Simulation summary

| compound | space group | theory | result | observed |
|---|---|---|---|---|
| PaOBr2 | R3m | r²SCAN+rVV10 | Drude plasma energy ħΩ_p 0.29 eV; √⟨v_F²⟩ 1.89 ×10⁵ m/s; ωp,min 0.02 eV; maximum plasma energy ħω_p 0.36 eV; resistivity–mean free path product along the best axis 780 ×10⁻¹⁶ Ω m²; transport spin polarization Pt 100 % | - |
| LaRhSn3 | P2/m | DFT-r2SCAN | resistivity × MFP, worst axis 34.6 ×10⁻¹⁶ Ω m² | - |
| MgHg2Cl6 | P-1 | r²SCAN+rVV10 | Vzz at the Mg nucleus 0.89 ×10²¹ V/m²; EFG asymmetry parameter η at the Mg site 0.93; magnitude of CQ(Mg) 4.27 MHz; highest Mg NQR frequency 1.14 MHz | - |
| C9H11ClFNPd | P-1 | r²SCAN+rVV10 | atomic volume 9.8 Å^3/atom | volume 10.17 Å³/atom (110 K, diffraction) |